First-principles data

sodium trioxovanadate(V) (NaVO3) [Pnma] by a learned potential, on a structure that the potential relaxed and DFT didn't => mean atomic volume of the structure optimised with a machine-learned potential and not with DFT 13.58 Å³ per atom, MLIP formation energy (MLIP-relaxed structure, no DFT relaxation) -2.330 eV atom⁻¹, energy relative to competing phases from a machine-learning potential, on a geometry optimized with the potential but not with DFT 76 meV/atom; vs measured: volume = 13.85 Å³/atom (diffraction); NaVO3 (C2/c): formation enthalpy = -1147.7 kJ/mol (298 K)
Mg2TiO3 [P-6m2] by a learned potential, on a structure that the potential relaxed and DFT didn't => mean atomic volume of the structure optimised with a machine-learned potential and not with DFT 9.27 Å³ per atom, MLIP formation energy (MLIP-relaxed structure, no DFT relaxation) -2.915 eV atom⁻¹, energy relative to competing phases from a machine-learning potential, on a geometry optimized with the potential but not with DFT 87 meV/atom
ZrTiBeGe3Se [P4/nmm] by a learned potential, on a structure that the potential relaxed and DFT didn't => mean atomic volume of the structure optimised with a machine-learned potential and not with DFT 16.03 Å³ per atom, MLIP formation energy (MLIP-relaxed structure, no DFT relaxation) -0.677 eV atom⁻¹, energy relative to competing phases from a machine-learning potential, on a geometry optimized with the potential but not with DFT 79 meV/atom
Li4Mn3WO8 [P4332] by a learned potential, on a structure that the potential relaxed and DFT didn't => mean atomic volume of the structure optimised with a machine-learned potential and not with DFT 9.91 Å³ per atom, MLIP formation energy (MLIP-relaxed structure, no DFT relaxation) -2.203 eV atom⁻¹, energy relative to competing phases from a machine-learning potential, on a geometry optimized with the potential but not with DFT 71 meV/atom
Pd2InGa [P4/mmm] by a learned potential, on a structure that the potential relaxed and DFT didn't => mean atomic volume of the structure optimised with a machine-learned potential and not with DFT 15.60 Å³ per atom, MLIP formation energy (MLIP-relaxed structure, no DFT relaxation) -0.650 eV atom⁻¹, energy relative to competing phases from a machine-learning potential, on a geometry optimized with the potential but not with DFT 42 meV/atom
CuHg2 [P4/mbm] by a learned potential, on a structure that the potential relaxed and DFT didn't => mean atomic volume of the structure optimised with a machine-learned potential and not with DFT 18.87 Å³ per atom, MLIP formation energy (MLIP-relaxed structure, no DFT relaxation) 0.132 eV atom⁻¹, energy relative to competing phases from a machine-learning potential, on a geometry optimized with the potential but not with DFT 132 meV/atom
MgZr [P63/mmc] by a learned potential, on a structure that the potential relaxed and DFT didn't => mean atomic volume of the structure optimised with a machine-learned potential and not with DFT 22.06 Å³ per atom, MLIP formation energy (MLIP-relaxed structure, no DFT relaxation) 0.206 eV atom⁻¹, energy relative to competing phases from a machine-learning potential, on a geometry optimized with the potential but not with DFT 213 meV/atom
Mg3MoPd8Zn4 [Pm-3m] by a learned potential, on a structure that the potential relaxed and DFT didn't => mean atomic volume of the structure optimised with a machine-learned potential and not with DFT 14.55 Å³ per atom, MLIP formation energy (MLIP-relaxed structure, no DFT relaxation) -0.522 eV atom⁻¹, energy relative to competing phases from a machine-learning potential, on a geometry optimized with the potential but not with DFT 128 meV/atom